Calculated properties

compound  space group  experiment  theory  result
Co₂I₄Se₂Zr  P-3m1  -  r²SCAN+rVV10  volume 29 Å³/atom
K2HfF6  Cmcm  -  GGA-PBE  formation energy -3.4 eV/atom
α-O₂Re  -  -  r²SCAN  spin polarisation of a current along its best direction 0.0 %; largest altermagnetic splitting 0.00 eV; mean altermagnetic splitting 0.000 eV; lead of the best altermagnetic order over the best other -18.3 meV per magnetic atom
BaO₆PbZr₂  R3  -  HSE  formation energy -3.0 eV/atom
RuZr₃  Pm-3n  -  GGA-PBE  magnetic moment 0.0 μB/atom
CrF₅Sc  C2/c  -  r²SCAN  volume 15 Å³/atom
BF₆H₂K  C2  -  GGA-PBE  volume 14 Å³/atom
ordered In₀.₅Ga₀.₅Te  P6₃mc  -  r²SCAN  density 5.27 g/cm³; energy above competing phases 25 meV/atom; cohesive energy 2.88 eV/atom
BaHgSn  P6₃/mmc  -  r²SCAN  density 7.38 g/cm³; energy above competing phases -28 meV/atom; cohesive energy 2.62 eV/atom; states at Fermi level 0.07 per eV per atom
LuSe₂Tl  R-3m  -  vdW-DF-cx  theoretical band gap 0.9 eV
P₃RbZn₄  R-3m  P3RbZn4 (P4/mmm): volume 20.74 Å³/atom (200 K, diffraction)  LAK  volume 21 Å³/atom
Cu₂Na₂S₄Zr  C2/m  -  DD-r²SCANH with spin-orbit coupling  excess of the least direct gap over the band gap by DD-r2SCANH 0.00 eV
Cu₂O₄PdZn  C2/c  -  r²SCAN  volume 11 Å³/atom
As2TeSe2  Cm  -  HSE06+D3  formation energy 0.0 eV/atom
BCaFeO₄  Cm  -  r²SCAN  formation energy -2.5 eV/atom
Li₅Ni₃Si₄  P-3m1  -  r²SCAN  density 3.85 g/cm³; energy above competing phases 30 meV/atom; cohesive energy 3.75 eV/atom; states at Fermi level 0.23 per eV per atom
BaCrRuH6  Cc  -  r²SCAN  magnetic moment 0.0 μB/atom
CCaI₃La₃  P-31m  -  r²SCAN+rVV10  theoretical band gap 0.0 eV
B₂DyRe  Pnma  -  GGA-PBE  formation energy -0.5 eV/atom
LaO₆Ra₂Re  Fm-3m  -  HSE  volume 16 Å³/atom
Cs2PdC2  P-3m1  -  HSE  theoretical least direct gap 2.61 eV
AcO₆SrTcV  C2/m  -  r²SCAN  formation energy -2.9 eV/atom
CsBa2Cl5  I4/mcm  -  r²SCAN+rVV10  volume 32 Å³/atom
La₂NiO₆Os  P2₁/c  -  r²SCAN  formation energy -2.5 eV/atom